Simulation summary

compound; symmetry; system; functional; calculated energy band gap [eV]; measured
β-InSe; -; uniaxial strain ∥ [1-100]: +2%, transverse dimensions constant; HSE06+D3; 1.10; unstrained InSe (P63/mmc): band gap = 1.34 eV (12 K, photoluminescence)
monoclinic Hg4S2SeTe; #12; -; r²SCAN; 0.00; -
cubic ZnNi4Yb; #216; constrained to the YbNi4Au lattice; GGA-PBEsol; 0.00; -
tetragonal Al2BaS4; #97; -; HSE06; 4.93; Al2BaS4 (cubic, Pa-3): band gap = 4.1 eV